First-principles data

PBE gives BaFe2S4 in I4/m (uniaxial strain ∥ [001]: -0.5%) a uniaxial stress, positive in tension of -0.785 GPa.
PBEsol gives GeSi2O6 in C2 (uniaxially strained by +1.6% along [001], zero transverse strain) a mean distance to the nearest neighbour of 1.650 Å, a shortest distance from Si to its first shell of neighbours of 1.633 Å and a longest distance from Si to its first shell of neighbours of 1.643 Å.
PBEsol predicts that SiGe3 in P63mc has a calculated band gap of 0.16 eV.
RPBE predicts that Ga3AlO6 in Cm ((100) in-plane biaxial strain of -0.5%) has a mean electron mass of 0.27 electron masses.
PBEsol gives TaWTi6C8 in P2/m (-0.75% uniaxial strain along [010]) a volume of 10.0 Å³ per atom.
revPBE gives fcc lanthanum trihydride (uniaxially strained by +1% along [110], zero transverse strain) a calculated band gap of 0.00 eV. Experimentally, unstrained LaH3 (Fm-3m) has an optical gap of 1.87 eV.
r²SCAN gives Sc5YN6 in C2/m a calculated smallest direct gap of 1.040 eV.
SCAN predicts that an atomically thin sheet of CrCl3 (chromium(III) chloride) has an electron affinity of 4.49 eV.
PBEsol predicts that Os2Si3 (osmium sesquisilicide) in Pbcn (+3% biaxial (001) strain at constant perpendicular cell length) has a calculated smallest direct gap of 1.121 eV. In the lab, unstrained Os2Si3 (orthorhombic, Pbcn) shows a band gap of 2.3 eV.
PBEsol predicts that InAl5As6 in P3m1 (strained +1.2% in shear between [1-100] and [11-20]) (remark: without LO-TO splitting) has a top optical phonon of 379 cm⁻¹.
rev-vdW-DF2 gives CaHfCd2Sn4 in P4/mmm a shear modulus (Hill average) of 14.94 GPa, a Young's modulus (Hill average) of 40.88 GPa, an elastic constant C11 of 68.13 GPa, an elastic constant C12 of 51.32 GPa, an elastic constant C13 of 37.17 GPa and an elastic constant C33 of 79.08 GPa.
PET-MAD-S 1.6 (machine-learned potential) gives CaGa2 in R-3m a volume of 24.7 Å³ per atom.
PET-OMat-S (machine-learned potential) predicts that Fe6CoPt in P4/mmm ((001) in-plane biaxial strain of +1%) has an energy relative to the unstrained cell of 1.358 meV/atom and a mean in-plane stress, positive in tension of 1.730 GPa.
HSE06 predicts that CaMnO3 in Pnma (remark: not the ground state) has a largest spin moment on one atom of 2.915 μB. As measured, CaMnO3 (Pnma) has an ordered moment of 2.7 μB (perovskite, for Mn, 97% of Mn as Mn4+).
MACE-MPA-0 (machine-learned potential) gives Na3As-type Rb3As in P63/mmc (+2% biaxial strain in the (0001) plane) a volume of 45.2 Å³ per atom.
r²SCAN predicts that ScInN2 in R-3m has a calculated band gap of 2.33 eV.
r²SCAN gives CdZnO2 in P3m1 ((0001) in-plane biaxial strain of -0.5%) a volume of 14.0 Å³ per atom.
PET-OMat-S (machine-learned potential) gives LaAg in Pm-3m a shear modulus (Hill average) of 19.05 GPa, a Young's modulus (Hill average) of 50.47 GPa, an elastic constant C11 of 74.16 GPa, an elastic constant C12 of 34.91 GPa, an elastic constant C44 of 18.68 GPa and a Poisson's ratio (Hill average) of 0.325. As measured, LaAg (Pm-3m) has a C11 of 60.3 GPa (270 K, elastic constant measurement), a C12 of 43.2 GPa (270 K, elastic constant measurement) and a C44 of 20.9 GPa (270 K, elastic constant measurement).
TASK predicts that SiGeO4 in Cmmm has a calculated smallest direct gap of 4.352 eV.
PBE0@PBE predicts that an atomically thin sheet of BiSb3S6 (uniaxial strain ε_yy = +2%, y in-plane and ⊥ shortest lattice vector) has a calculated smallest direct gap of 2.979 eV.
Stillinger-Weber (force field) gives an atomically thin sheet of MoSSe (remark: without LO-TO splitting) a top optical phonon of 490 cm⁻¹.
PBE gives zinc-blende GaN in F-43m a longitudinal speed of sound in a polycrystal of 7.221 km/s, a transverse speed of sound in a polycrystal of 4.164 km/s and an elastic Debye temperature of 605.2 K. In experiments on GaN (P63mc), the longitudinal speed of sound is 7.799 km/s (single crystal, average of measured single-crystal elastic constants) and the transverse speed of sound is 4.44 km/s (from the single-crystal elastic constants). In experiments on GaN (wurtzite, P63mc), the Debye temperature is 600 K.
PBE+D3 gives simple cubic antimony (remark: doubtful) a density of states within about 0.2 eV of the Fermi level of 0.509 states/eV per atom.
PBEsol predicts that KBiSn2O6 in P4/mmm has a volume of 13.3 Å³ per atom.